Calculated properties

We ran GGA-PBEsol on Al6BAs7 in R3m and found that its V/N is 21.6 Å³/atom. When TiAg2 intermetallic in P6/mmm, hexagonal is calculated with HISS, the V/N is 17.1 Å³/atom. When L12 Pt3In in Pm-3m, cubic (+3.6% uniaxial strain along [001]) is calculated with r²SCAN, the V/N is 16.3 Å³/atom. In the lab, unstrained Pt3In (Pm-3m) shows a volume of 15.86 Å³/atom (diffraction). We ran HSE on Pb7SnSe8 (lead tin selenide) in Fm-3m, cubic and found that its V/N is 29.1 Å³/atom. When Pb3S2Se in P-3m1, trigonal is calculated with DFT-LDA, the V/N is 25.7 Å³/atom. We ran HSE on HgCd4STe4 in R3m, rhombohedral (-0.8% biaxial strain in the (0001) plane) and found that its V/N is 32.9 Å³/atom. We ran GGA-PBEsol on Er2O2S in P-3m1 and found that its V/N is 15.7 Å³/atom. We ran SCAN+rVV10 on Sc3TaO in Pm-3m and found that its V/N is 17.0 Å³/atom. When InAlPAs in R3m (at 2 GPa) is calculated with GFN1-xTB (tight binding), the V/N is 23.0 Å³/atom. We ran GGA-PBEsol on HfTi3Si2C6 in P3m1, trigonal and found that its V/N is 12.4 Å³/atom. When B2 NiMn (+1.5% uniaxial strain along [001]) is calculated with PET-OMat-S (machine-learned potential), the V/N is 12.4 Å³/atom. In experiments on unstrained NiMn (Pm-3m), the volume is 13.23 Å³/atom (diffraction). We ran HSE06+D3 on Ir4SeS3F4 in R3m, rhombohedral and found that its V/N is 16.4 Å³/atom. When Ga2AlBP4 in I-42m, tetragonal is calculated with PET-OMAD-S (machine-learned potential), the V/N is 17.7 Å³/atom. When In2AlAs2Sb in I-4m2, tetragonal (at 6 GPa) is calculated with r2SCAN+D3(BJ), the V/N is 25.8 Å³/atom. When Sc3In2Al intermetallic in P4/mmm, tetragonal is calculated with PET-MAD-S 1.6 (machine-learned potential), the V/N is 21.3 Å³/atom. When In4AlN4Sb in R3m is calculated with PET-MAD-S 1.6 (machine-learned potential), the V/N is 17.6 Å³/atom.